Simulation summary

[PBE0@PBE] ordered HfSe1.5S0.5, ultrathin sheet, +0.8% uniaxial strain along a shortest lattice vector: calculated smallest valence-to-conduction band gap at the same k-point = 2.127 eV
[HSE06@PBE] BaPO3 (P2_1/c), +1.5% uniaxial strain along [100]: calculated smallest valence-to-conduction band gap at the same k-point = 6.595 eV
[DFT (PBEsol)] ZnO (P42/mnm), +3% biaxial strain in the (001) plane, other dimensions held: calculated smallest valence-to-conduction band gap at the same k-point = 0.580 eV [expt.: unstrained ZnO (adamantine, P63mc): band gap = 3.3 eV (300 K)]
[PBE0] tetragonal CsPb2Cl5 (I4/mcm): calculated smallest valence-to-conduction band gap at the same k-point = 5.700 eV
[HSE06@PBE] tetragonal SrHfO3, at 2.5 GPa: calculated smallest valence-to-conduction band gap at the same k-point = 5.997 eV [expt.: SrHfO3 (Pnma): band gap = 6.1 eV (film, spectroscopic ellipsometry)]
[PBE0@PBE] PbZrO2Br2 (P4mm): calculated smallest valence-to-conduction band gap at the same k-point = 4.785 eV
[GW (G0W0 from PBE)] BaSnF6 (R-3): calculated smallest valence-to-conduction band gap at the same k-point = 9.704 eV
[PW91] HfSn2Se6, sheet: calculated smallest valence-to-conduction band gap at the same k-point = 0.883 eV
[PBE+D3(BJ)] α-LiAlO2: calculated smallest valence-to-conduction band gap at the same k-point = 6.585 eV
[PBEsol0] MoSeTe (P6_3mc), -0.8% biaxial strain in the (0001) plane: calculated smallest valence-to-conduction band gap at the same k-point = 2.600 eV
[DFT (PBE)] Na4MgTe2Cl2 (I4/mmm), -2.25% uniaxial strain along [110], other dimensions held: calculated smallest valence-to-conduction band gap at the same k-point = 1.260 eV
[HSE06@PBE] Cd4CF4 (I4/mmm): calculated smallest valence-to-conduction band gap at the same k-point = 2.788 eV
[HSE06@PBE] ZrSi2O6 (C222), at 1.5 GPa: calculated smallest valence-to-conduction band gap at the same k-point = 7.050 eV
[r2SCANh] α-PbO2-type GeO2: calculated smallest valence-to-conduction band gap at the same k-point = 3.561 eV [expt.: GeO2 (rutile, P42/mnm): band gap = 4.68 eV (10 K, optical absorption)]
[DFT (PBEsol)] GeBi2Te4, ultrathin sheet, -1.6% biaxial strain in its plane: calculated smallest valence-to-conduction band gap at the same k-point = 0.763 eV
[DFT-LDA] ZrSiC2 (R3m), +1.6% uniaxial strain along [0001]: calculated smallest valence-to-conduction band gap at the same k-point = 0.922 eV
[HSE06@PBE] Ga2NCl, ultrathin sheet: calculated smallest valence-to-conduction band gap at the same k-point = 3.120 eV
[HSE03] ordered Mg0.75Zn0.25O (Pm-3m): calculated smallest valence-to-conduction band gap at the same k-point = 5.005 eV
[PBE+D3] NaGe3P3 (Pmc21), -1% biaxial strain in the (001) plane: calculated smallest valence-to-conduction band gap at the same k-point = 1.541 eV
[PBE0] ordered Sc0.75In0.25N (P4/mmm), +2% uniaxial strain along [100]: calculated smallest valence-to-conduction band gap at the same k-point = 1.980 eV
[PBE0@PBE] Pb2SbBr (P3m1), -0.75% biaxial strain in the (0001) plane: calculated smallest valence-to-conduction band gap at the same k-point = 1.357 eV
[HSE06@PBE] SnSiO4 (Fmmm), on the lattice of GeSiO4: calculated smallest valence-to-conduction band gap at the same k-point = 4.372 eV
[DFT (PBE)] ordered Hf0.4Zr0.6O2 (C2/m), +4.5% shear strain between [001] and [010]: calculated smallest valence-to-conduction band gap at the same k-point = 3.748 eV
[r2SCAN meta-GGA] CsCl-type CsAu: calculated smallest valence-to-conduction band gap at the same k-point = 1.838 eV
[B3PW91] Hg2Cd2S3Se (P3m1): calculated smallest valence-to-conduction band gap at the same k-point = 0.856 eV
[DFT-LDA] K5Sr2As3 (I4/mmm) (remark: doubtful: the gap is so narrow that the bands may be crossed or inverted): calculated smallest valence-to-conduction band gap at the same k-point = 0.060 eV
[HSE06@PBE] ordered ZnS0.5Te0.5 (R3m), +1.6% biaxial strain in the (0001) plane, other dimensions held: calculated smallest valence-to-conduction band gap at the same k-point = 1.124 eV
[HSE06@PBE] Mo4SSeTe6 (Pm), +0.75% uniaxial strain along [010]: calculated smallest valence-to-conduction band gap at the same k-point = 1.270 eV
[GW (G0W0 from PBE)] layered hexagonal AlN (P6_3/mmc), started as P63/mmc: calculated smallest valence-to-conduction band gap at the same k-point = 4.576 eV [expt.: AlN (F-43m): smallest direct gap = 5.93 eV (film, spectroscopic ellipsometry)]
[PBE0@PBE] HfSnO4 (Pnc2): calculated smallest valence-to-conduction band gap at the same k-point = 5.227 eV
[DFT (PBE)] MgGa2GeN4 (Pmm2), -2% biaxial strain in the (001) plane: calculated smallest valence-to-conduction band gap at the same k-point = 1.105 eV
[HSE06@PBE] Zn3SSe2 (P3m1), -0.5% uniaxial strain along [1-100]: calculated smallest valence-to-conduction band gap at the same k-point = 2.470 eV